Pt3In2P2 in R-3m
functional: r2SCAN+rVV10
net magnetic moment μ: 0.00 Bohr magnetons per atom

Ni2In2Ga in P-3m1
functional: GGA-PBEsol
density: 8.68 g cm⁻³
formation energy ΔEcp relative to the most competing phases: 7 meV per atom
D(EF): 0.30 per eV per atom

NaTaTe2 in P63/mmc, (10-13) facet
functional: r²SCAN
surface energy per unit area: 0.36 J/m^2

C14 Co2Mg
functional: r²SCAN
net magnetic moment μ: 1.07 Bohr magnetons per atom

CuV4S8 in F-43m, no spin
functional: r²SCAN
density: 3.99 g cm⁻³
energy of cohesion: 4.50 eV atom⁻¹
D(EF): 0.87 per eV per atom

B4NbTa in P6/mmm
functional: r²SCAN
volume per atom: 9.2 Å³ per atom

wurtz-stannite CdLi2S4Sn, (2 3 0) facet
functional: r²SCAN
surface energy per unit area: 0.33 J/m^2

TaVO4 in P2/c
functional: r2SCAN+rVV10
net magnetic moment μ: 0.00 Bohr magnetons per atom

CaLaAlGeO6 in R3
functional: r²SCAN
density: 5.82 g cm⁻³
formation energy ΔEcp relative to the most competing phases: 46 meV per atom
energy of cohesion: 6.10 eV atom⁻¹

CsHf2N5Zr2 in R-3m
functional: r²SCAN
G-modulus: 94 GPa
Young's modulus E: 237 GPa

BiHf5Si5BO24 in Imm2
functional: r2SCAN+rVV10
density: 7.13 g cm⁻³
formation energy ΔEcp relative to the most competing phases: 46 meV per atom
energy of cohesion: 6.90 eV atom⁻¹

Co4Cu3Mg3Sb7Ti4 in R3
functional: r²SCAN
volume per atom: 17.8 Å³ per atom

NiPt3W2 in Pmmn, neutral vacancy on the Ni sublattice (VNi)
functional: r²SCAN
change in total supercell magnetisation on introducing a vacancy: 0.00 Bohr magnetons

pyrochlore terbium pyrogermanate
functional: an optimally tuned hybrid
remark: 4f levels left out
computed Eg: 5.93 eV

Na2ZnNiO4 in P2/c
functional: r2SCAN+U
density: 4.84 g cm⁻³
formation energy ΔEcp relative to the most competing phases: -5 meV per atom

Ir2GaAl in Fm-3m
functional: r²SCAN
density: 14.67 g cm⁻³
formation energy ΔEcp relative to the most competing phases: 16 meV per atom
energy of cohesion: 5.89 eV atom⁻¹
D(EF): 0.24 per eV per atom

GeS2 (germanium disulfide) in P-3m1
functional: r2SCAN+rVV10
ΔHf: -0.28 eV atom⁻¹
experimental value: GeS2 (P21/c): formation enthalpy = -125 kJ/mol (at 298 K, by fluorine bomb calorimetry)

BCa8O48Ru8Sr8Y7 in P1, element: B
functional: r2SCAN, with a core hole
average B 1s binding energy (core-hole method): 189.88 eV
maximum B 1s BE difference between sites: 0.00 eV

B36TmV17 in P6/mmm
functional: GGA-PBEsol
G-modulus: 248 GPa
Young's modulus E: 580 GPa

Cu6InGe in P4/mmm
functional: r²SCAN
net magnetic moment μ: 0.00 Bohr magnetons per atom

As4CdMgSi2 in I-4, (1 0 2) facet
functional: r2SCAN+rVV10
surface energy per unit area: 0.84 J/m^2

KCu3O4 in Pm-3n
functional: r2SCAN+U+rVV10
G-modulus: 67 GPa
Young's modulus E: 174 GPa

B3BaNaO6 in C2221
functional: GGA-PBEsol
net magnetic moment μ: 0.00 Bohr magnetons per atom

LaLuSe3 in P21/m
functional: r2SCAN+rVV10
density: 6.82 g cm⁻³
formation energy ΔEcp relative to the most competing phases: 8 meV per atom
energy of cohesion: 5.61 eV atom⁻¹

CuMgSiPN4 in I-4
functional: r²SCAN
net magnetic moment μ: 0.00 Bohr magnetons per atom

AgAuTe4 in P2/c
functional: r2SCAN+rVV10
computed Eg: 0.00 eV
experimental value: band gap = 0 eV (metallic, no gap)

Cs2PdTe2 in C2/m
functional: HSEsol
net magnetic moment μ: 0.00 Bohr magnetons per atom

AgB4Mo4Sb in C2221
functional: r²SCAN
ΔHf: -0.34 eV atom⁻¹

Ba3Ir in P63/mcm
functional: r2SCAN+D3
density: 5.11 g cm⁻³
formation energy ΔEcp relative to the most competing phases: 47 meV per atom
D(EF): 0.69 per eV per atom

AsMoTe2 in P-3m1
functional: optB86b-vdW
computed Eg: 0.54 eV

Gd2N2O4SiTh in Cmc21
functional: HSE
volume per atom: 14.0 Å³ per atom

La3Pd2 in C2/m
functional: r²SCAN
G-modulus: 16 GPa
Young's modulus E: 43 GPa